Calculated properties

According to HSE, CaTiGe2O7 in C2, No. 5 ((001) plane strained biaxially by -1%) has a distance from oxygen to the furthest atom in its first coordination sphere of 1.916 Å and a strain perpendicular to the (001) plane of 0.974 %.

According to GGA-PBEsol, TaIr2 in Cmmm, No. 65 has a formation energy from the elements of -0.7 eV atom⁻¹.

According to r²SCAN, Zr6CrAs2 in P-62m has an electronic DOS in a window of about ±0.2 eV centered on the Fermi energy of 0.816 states/eV per atom.

At the MACE-MPA-0 (machine-learned potential) level, Sn3PtNi12 in P4/mmm, No. 123 shows a polycrystalline shear modulus in the Voigt-Reuss-Hill approximation of 80.65 GPa, a polycrystalline Young's modulus (Hill) of 210.1 GPa, an elastic stiffness constant C11 of 257.7 GPa, an elastic stiffness constant C12 of 137.6 GPa, an elastic stiffness constant C13 of 142.1 GPa and an elastic stiffness constant C33 of 238.0 GPa.

At the vdW-DF3-opt2 level, Ni2AgIn4 in R-3m shows an electronic DOS in a window of about ±0.2 eV centered on the Fermi energy of 0.475 states/eV per atom.

According to LDA, CBrAs in R3m has a direction-averaged hole mass m_h (harmonic mean) of 0.706 m_e, an elastic stiffness constant C11 of 15.76 GPa, an elastic stiffness constant C12 of 9.16 GPa, an elastic stiffness constant C13 of -0.11 GPa and an elastic stiffness constant C33 of 60.01 GPa.

According to r²SCAN, Li3MoO3Br3 in R3, No. 146 has an average electron effective mass of 2.47 m_e.

According to HSE12s, WPt7 in Fm-3m, No. 225 has a calculated energy gap of 0.0 eV.

According to GGA-PBEsol, ordered Cd0.25Zn0.75Se0.5Te0.5 in Pmm2, No. 25 (remark: without LO-TO splitting) has an ω_max(Γ) of 208 cm⁻¹.

At the HSE level, Pd2ZrPb3 in Fmm2 (remark: without LO-TO splitting) shows an ω_max(Γ) of 158 cm⁻¹.

According to HSE06+D3, ruthenium tetraoxide in C2/c, No. 15 (under 1 GPa) has an a of 9.185 Å, a lattice constant b of 4.393 Å, a c-axis length of 8.404 Å, a mass per unit volume of 3.620 g/cm3, a nearest-neighbor distance averaged over all atoms of 1.669 Å and a minimum first-shell coordination distance d_min of Ru of 1.669 Å. Measurements on RuO4 (monoclinic, C2/c) at ambient pressure find a density of 3.29 g/cm³ (relative density).

At the GW (G0W0 from r2SCAN) level, Mg2Pb2Zn3S7 in Cm, No. 8 (in the unit cell of Mg2Cd2Zn3S7) shows a calculated minimum direct energy gap of 3.307 eV.

According to r²SCAN, AgTeS2 in Pmn21, No. 31 ((010) plane strained biaxially by +2%) has an a of 3.725 Å, a lattice constant b of 7.407 Å, a c-axis length of 7.443 Å, a mass per unit volume of 4.845 g/cm3, a nearest-neighbor distance averaged over all atoms of 2.371 Å and a minimum first-shell coordination distance d_min of Te of 2.315 Å.

At the GGA-PBEsol level, ZrRuZn5 in P4/mmm, No. 123 shows an electronic DOS in a window of about ±0.2 eV centered on the Fermi energy of 0.613 states/eV per atom.

At the LDA (VWN) level, ordered PbSe0.5S0.5 in P4/mmm, No. 123 ([001], [110] shear strain component = +4.5%) (remark: doubtful: the gap is so narrow that the bands may be crossed or inverted) shows a calculated minimum direct energy gap of 0.044 eV. In experiments on unstrained PbSe0.5S0.5 (alloy, Fm-3m), the band gap is 0.33 eV (300 K).

At the r²SCAN level, lanthanum copper oxyselenide in P4/nmm, No. 129 shows a min. optical phonon freq. at Γ (imag. as negative) of 41.85 cm⁻¹, a mean electronic dielectric constant ε_∞ of 7.141 and a zero-frequency electronic refractive index (directional average) of 2.672.